MoZrS4 (No. 187), biaxially strained by -0.8% in the (0001) plane | PBE+D3(BJ) (remark: doubtful) | density of states within about 0.2 eV of the Fermi energy: 0.162 states/eV per atom
ordered PbGe0.5Si2.5 (No. 35) | LDA (remark: doubtful) | density of states within about 0.2 eV of the Fermi energy: 0.082 states/eV per atom
ordered Ta1.5Nb1.5Ge (No. 155), -0.75% [0001] uniaxial strain | PBEsol | density of states within about 0.2 eV of the Fermi energy: 1.209 states/eV per atom | energy difference ΔE with respect to the unstrained lattice: 0.496 meV per atom | axial stress under uniaxial loading (tensile positive): -1.209 GPa
CuPt-ordered In2SbAs (R3m) | r2SCAN+D3(BJ) | density of states within about 0.2 eV of the Fermi energy: 0.016 states/eV per atom
Ni3PtSiGe3 (No. 6), biaxially strained by -0.8% in the (001) plane | MS2 | density of states within about 0.2 eV of the Fermi energy: 0.314 states/eV per atom
B1-MoN (Fm-3m) | PBE+SOC | density of states within about 0.2 eV of the Fermi energy: 0.869 states/eV per atom | ⟨vF⟩: 5.843 10⁵ m/s
ZrHfCN (No. 156), -1.2% [1-100] uniaxial strain | r2SCAN | density of states within about 0.2 eV of the Fermi energy: 0.284 states/eV per atom | ⟨vF⟩: 5.590 10⁵ m/s | energy difference ΔE with respect to the unstrained lattice: 2.424 meV per atom | axial stress under uniaxial loading (tensile positive): -5.142 GPa
CoIr2PtSi4 (No. 6) | PBE | density of states within about 0.2 eV of the Fermi energy: 0.265 states/eV per atom
MnCoFe4 (No. 6) | LDA | density of states within about 0.2 eV of the Fermi energy: 1.283 states/eV per atom | spin polarization near EF: 13.15 % | maximum local spin moment: 2.396 Bohr magnetons
Ru3Cu2 (P-3m1) | PBEsol | density of states within about 0.2 eV of the Fermi energy: 1.470 states/eV per atom | spin polarization near EF: -2.65 % | maximum local spin moment: 0.751 Bohr magnetons
AlBP2 (No. 164), external pressure of 4 GPa | PBE | density of states within about 0.2 eV of the Fermi energy: 0.286 states/eV per atom
Sr2CrVO6 (P4/mmm) | PBEsol (remark: not the ground state) | density of states within about 0.2 eV of the Fermi energy: 0.434 states/eV per atom | spin polarization near EF: 39.43 % | maximum local spin moment: 1.554 Bohr magnetons
ordered WTe0.75S1.25, ultrathin sheet | SCAN | density of states within about 0.2 eV of the Fermi energy: 0.202 states/eV per atom
NbN (Fm-3m) | PBE | density of states within about 0.2 eV of the Fermi energy: 0.499 states/eV per atom | shear modulus (VRH average): 129.9 GPa | VRH-averaged elastic modulus E: 341.4 GPa | C11: 643.6 GPa | C12: 136.8 GPa | C44: 80.22 GPa [experiment: shear modulus 165 GPa (Voigt average of elastic constants measured by neutron scattering), Young's modulus 360 GPa (cubic, 298 K), C11 608 GPa (295 K, neutron scattering), C12 134 GPa (295 K, neutron scattering), C44 117 GPa (295 K, neutron scattering)]
Pd | WC+SOC | density of states within about 0.2 eV of the Fermi energy: 2.180 states/eV per atom | ⟨vF⟩: 2.739 10⁵ m/s
AuCs2PBr6 (No. 123) | optB86b-vdW (remark: doubtful: the k-mesh, or the interpolation on it, may be too coarse) | density of states within about 0.2 eV of the Fermi energy: 0.143 states/eV per atom
RuOsB4 (No. 25), +2% biaxial (001) strain at constant perpendicular cell length | rev-vdW-DF2 | density of states within about 0.2 eV of the Fermi energy: 0.218 states/eV per atom
Te2O3Se3 (No. 35), external pressure of 4 GPa | r2SCAN | density of states within about 0.2 eV of the Fermi energy: 0.581 states/eV per atom
ω-Ti, biaxially strained by +1.6% in the (11-20) plane | LDA | density of states within about 0.2 eV of the Fermi energy: 0.989 states/eV per atom | energy difference ΔE with respect to the unstrained lattice: 5.888 meV per atom | mean in-plane stress σ∥ (positive = tensile): 3.679 GPa
Al3Ag (No. 139) | r2SCAN | density of states within about 0.2 eV of the Fermi energy: 0.310 states/eV per atom | ⟨vF⟩: 13.94 10⁵ m/s
Si4C3Ge (No. 8), applied [100]–[010] shear of +1.2% | PBEsol | density of states within about 0.2 eV of the Fermi energy: 0.146 states/eV per atom
half-Heusler BiNiEr (No. 216) | r2SCAN | density of states within about 0.2 eV of the Fermi energy: 0.553 states/eV per atom | ⟨vF⟩: 1.154 10⁵ m/s | spin polarization near EF: -81.58 % | maximum local spin moment: 2.846 Bohr magnetons
Hg2SbCl (No. 160) | PBE | density of states within about 0.2 eV of the Fermi energy: 0.189 states/eV per atom | ⟨vF⟩: 3.359 10⁵ m/s
SnGaFe6 (No. 123) | PBEsol | density of states within about 0.2 eV of the Fermi energy: 0.533 states/eV per atom | spin polarization near EF: -66.89 % | maximum local spin moment: 2.320 Bohr magnetons
ordered Hf0.5Ti0.5N (No. 129), using the HfScN2 cell parameters | PBEsol | density of states within about 0.2 eV of the Fermi energy: 0.420 states/eV per atom
Co3Ru3WTa (No. 99) | LDA | density of states within about 0.2 eV of the Fermi energy: 0.912 states/eV per atom
SnZr3 (No. 225), +4.5% [111] uniaxial strain, lateral dimensions fixed | PBE+SOC | density of states within about 0.2 eV of the Fermi energy: 1.526 states/eV per atom | ⟨vF⟩: 2.036 10⁵ m/s
Sn4C3Ge (No. 115) | PBEsol | density of states within about 0.2 eV of the Fermi energy: 0.174 states/eV per atom
Ru2RhNi (P2/m), on the lattice of Ru2CoNi | PBEsol | density of states within about 0.2 eV of the Fermi energy: 1.594 states/eV per atom | ⟨vF⟩: 2.339 10⁵ m/s
YLaTe6 (No. 38), biaxially strained by +1% in the (001) plane | PBE+D3(BJ) (remark: doubtful) | density of states within about 0.2 eV of the Fermi energy: 0.280 states/eV per atom
Al6Cu2Rh (No. 12) | rSCAN | density of states within about 0.2 eV of the Fermi energy: 0.267 states/eV per atom
ordered Na0.5Li0.5Pd3 (No. 12), biaxially strained by -2% in the (001) plane | PBEsol | density of states within about 0.2 eV of the Fermi energy: 1.196 states/eV per atom | energy difference ΔE with respect to the unstrained lattice: 6.280 meV per atom | mean in-plane stress σ∥ (positive = tensile): -3.401 GPa